Formula & Symmetry & Case & Method & Result & lab value \\
\hline
CaCu5-type YCo5 & - & - & DFT-PBEsol & cell volume per atom 13.1 Å³/atom & volume 14.06 Å³/atom (diffraction) \\
ordered Si0.5Ge0.5 & Cm, No. 8 & external pressure of 1.5 GPa & GW (G0W0@PBE) & calculated Eg^dir 1.451 eV & - \\
hcp Hf & - & - & DFT-PBEsol & density of electronic states g(E) within roughly 0.2 eV on either side of the Fermi level 0.795 states/eV per atom & - \\
B-Ta2O5 & - & (010)-plane biaxial strain: +1.5% & DFT-PBEsol & calculated band gap Eg 2.99 eV & unstrained Ta2O5 (Amm2): band gap 4.0 eV (powder, diffuse reflectance) \\